Calculated properties

| compound | space group | system | experiment | method | remark | result |
|---|---|---|---|---|---|---|
| tetragonal Co5Al4Si (cobalt aluminum silicide) | No. 123 | - | - | PBEsol | without LO-TO splitting | highest-frequency Γ mode without LO–TO splitting 413 cm-1 |
| cubic intermetallic HfIrCo4 | No. 216 | - | - | SevenNet-l3i5 (machine-learned potential) | - | formation enthalpy -0.31 eV/atom |
| orthorhombic intermetallic SrCaAuAl | No. 38 | - | - | PBEsol | - | lowest q = 0 optical phonon frequency ν_opt (minus sign if imaginary) 81.23 cm-1; electron-phonon interaction constant lambda 0.489; electron mean free path at 300 K 4.722 nm |
| rhombohedral Ga2Se2Te | No. 160 | - | - | r²SCAN+rVV10 | - | calculated band gap 0.00 eV |
| rhombohedral K3Ag3Sb2 (potassium silver antimonide) | No. 166 | - | - | r2SCAN | doubtful | hole eff. mass (directional harmonic avg.) 0.660 mₑ |
| cubic intermetallic Mn2CoGa | No. 216 | - | - | WC | doubtful: it includes the strain energy of another functional's geometry | formation enthalpy 0.02 eV/atom |
| tetragonal ordered Sn0.5Ge0.5Se2 | No. 112 | - | - | PBEsol | - | B0 21 GPa |
| tetragonal intermetallic Pd2PtAu | No. 123 | - | - | HSE06 | - | cell volume per atom 15.6 Å3/atom |
| Rb2AgNbO4 | I-42m | - | - | SevenNet-l3i5+D3(BJ) (machine-learned potential) | without LO-TO splitting | highest-frequency Γ mode without LO–TO splitting 776 cm-1 |
| monoclinic intermetallic Ta2CrMn2Co | No. 12 | - | - | PBEsol | - | B0 273 GPa |
| 1T-HfS2 | P-3m1 | +4.5% shear strain between [1-100] and [11-20] | unstrained HfS2 (P-3m1): band gap = 2.02 eV (300 K, transmittance and thermoreflectance) | r²SCAN+D3(BJ) | - | calculated band gap 1.26 eV |
| rhombohedral CdNiC2O6 | No. 148 | (0001)-plane biaxial strain: +2%, cell clamped out of plane | - | r2SCAN | - | net magnetization 0.20 μB per atom |
| trigonal Ga2AlBP4 | No. 156 | - | - | HSE06 | - | cell volume per atom 18.2 Å3/atom |
| hexagonal VS (vanadium sulfide) | No. 187 | - | - | PBEsol | - | stiffness matrix element C13 105.1 GPa; stiffness matrix element C33 445.4 GPa; stiffness matrix element C44 146.9 GPa; Poisson's ratio νH in the Hill approximation 0.214; longitudinal wave velocity of the polycrystalline aggregate 8.207 km/s; speed of sound (shear waves, polycrystal) 4.950 km/s |
| rock salt TiC | No. 225 | - | volume = 10.13 Å³/atom (diffraction) | TM | - | cell volume per atom 10.1 Å3/atom |
| orthorhombic SrPtO3 (strontium platinum oxide) | No. 63 | - | - | GW (G₀W₀@HSE06) | - | calculated lowest direct band-gap energy E_dir 3.267 eV |